{"compound": "yttrium platinum bismuth (YPtBi)", "space_group": "F4̄3m", "method": "DFT-r2SCAN", "lowest optical phonon at the zone centre (negative if imaginary) [cm⁻¹]": 111.8}
{"compound": "Nd₂V₂O₇", "space_group": "Fd3̄m", "system": "under biaxial strain of -3% in the (001) plane", "method": "DFT-PBEsol", "remark": "doubtful: the cells may be in different spin or electronic states, so their differences needn't come from the stated change", "density of states within about 0.4 eV of the Fermi level [states/eV per atom]": 1.389, "energy relative to the unstrained cell [meV/atom]": 28.51}
{"compound": "PbGeSi₄N₈", "space_group": "R3m", "method": "WC", "theoretical smallest direct gap [eV]": 0.919}
{"compound": "Al2PAs", "space_group": "P3m1", "system": "+3% biaxial strain in the (0001) plane, other dimensions held", "method": "GFN1-xTB (tight binding)", "remark": "without LO-TO splitting", "highest zone-center phonon [cm⁻¹]": 362}
{"compound": "Sc₅Al₂N₇", "space_group": "R3̄m", "method": "DFT-PBE", "remark": "doubtful: the gap is so narrow that the bands may be inverted", "hole mass (harmonic mean over directions) [m_e]": 0.418}
{"compound": "Li2ScTa", "space_group": "Pmm2", "system": "+0.75% uniaxial strain along [100]", "method": "DFT (LDA)", "volume [Å³ per atom]": 17.8}
{"compound": "NaYbS2", "space_group": "R-3m", "observed": "optical gap = 2.7 eV (roughly, at an unstated temperature, by optical absorption)", "method": "HSEsol", "remark": "4f levels left out", "theoretical band gap [eV]": 3.23}
{"compound": "CaCO3", "space_group": "Ama2", "method": "MACE-MPA-0 (machine-learned potential)", "energy relative to the Pnma structure [meV/atom]": 32.36}
{"compound": "hexagonal close-packed aluminium", "system": "under biaxial strain of -0.8% in the (0001) plane", "method": "MEAM (force field)", "energy relative to the unstrained cell [meV/atom]": 1.028, "mean in-plane stress, positive in tension [GPa]": -1.259}
{"compound": "rock-salt lithium chloride", "system": "(111) plane strained biaxially by +3%, remaining dimensions unchanged", "observed": "LiCl (Fm-3m): highest zone-centre phonon = 201 cm⁻¹ (film, far-infrared transmission)", "method": "DFT-PBEsol", "remark": "without LO-TO splitting", "highest zone-center phonon [cm⁻¹]": 170}
{"compound": "B₅AlN₆", "space_group": "R3", "system": "ε_[0001] = +2%, uniaxial", "method": "GW (G0W0@PBEsol)", "theoretical smallest direct gap [eV]": 7.130}
{"compound": "RhRuZn2", "space_group": "Fm-3m", "method": "DFT-PBE", "density [g/cm³]": 10.06, "mean distance to the nearest neighbour [Å]": 2.618, "lattice constant a [Å]": 6.047, "mean distance from the Rh site to its 8 nearest neighbours [Å]": 2.618}
{"compound": "Ba₃VO₅", "space_group": "I4/mcm", "method": "vdW-DF-cx", "remark": "doubtful", "density of states within about 0.4 eV of the Fermi level [states/eV per atom]": 0.341, "spin polarisation near the Fermi level [%]": 81.56}
{"compound": "Al₂InGaO₆", "space_group": "P6̄m2", "system": "6 GPa", "method": "DFT (LDA)", "electron effective mass [electron masses]": 0.30}
{"compound": "K₂PtF₄", "space_group": "Fmmm", "method": "DFT-PBEsol", "volume [Å³ per atom]": 17.8}
{"compound": "zinc-blende cadmium(II) telluride", "space_group": "F4̄3m", "system": "ε_[111] = -4.5%, uniaxial", "observed": "unstrained CdTe (F-43m): highest zone-centre phonon = 141 cm⁻¹ (Raman scattering)", "method": "WC", "remark": "without LO-TO splitting", "highest zone-center phonon [cm⁻¹]": 147}